Computed values

## NdFe2Ge2 (space group I4/mmm)
DFT (r2SCAN) results
remark: 4f moments left out
highest magnetic moment on any atom: 2.82 μB
μ_0M: 0.71 T
abs(P(E_F)): 28 %
FM stabilisation energy against the most favourable competing order: 22 meV per magnetic atom
experiment: saturation moment per atom 0.64 μB (in a saturating field, along c, 2 K, SQUID magnetisation at 55 kOe)